compound; symmetry; method; result; experiment
Zn(IO3)2; P21; DFT-r2SCAN; calculated E_gap 3.72 eV; optical gap = 3.9 eV (at room temperature, by optical absorption)
TaPd2Au6; C2/m; DFT-r2SCAN; C46 0.7 GPa; -
C8H17N3O4S2; P21; r2SCAN+rVV10; formation energy -0.32 eV atom⁻¹; -
La2Rh4In3; Cmce; DFT-r2SCAN; g(EF) 0.42 per eV per atom; -
RbBeCrTe3 (rubidium beryllium chromium telluride); Cmcm; r2SCAN+rVV10; "unscreened plasma frequency 1.19 eV; root-mean-square Fermi velocity 3.31 ×10⁵ m/s; product of resistivity and mean free path 124 ×10⁻¹⁶ Ω m²; minimum unscreened plasma frequency 0.16 eV; ωp,max 1.56 eV; ρλ product along the best axis 70.3 ×10⁻¹⁶ Ω m²"; -
Ba2LaPaO6 (barium lanthanum protactinium oxide); P21/c; DFT-r2SCAN; "main component Vzz of the EFG tensor at Ba -9.02 ×10²¹ V/m²; asymmetry parameter of the electric field gradient at Ba 0.03; size of the Ba NMR quadrupolar coupling CQ 51.5 MHz; frequency of the uppermost Ba NQR line 25.7 MHz; main component Vzz of the EFG tensor at La 3.74 ×10²¹ V/m²; asymmetry parameter of the electric field gradient at La 0.45"; -
Y6FeGe2 (yttrium iron germanide); P-62m; DFT-r2SCAN; "yttrium 4d density of states at the Fermi energy per eV per yttrium atom 0.53; iron 3d density of states at the Fermi energy per eV per iron atom 0.27; germanium 4s density of states at the Fermi energy per eV per germanium atom 0.008; germanium 4p density of states at the Fermi energy per eV per germanium atom 0.15"; -
SrZnPH; P4/nmm; r2SCAN shifted to the HSE06 gap; "refractive index perpendicular to the c axis at 589 nm 2.97; nc(589 nm) 2.85"; -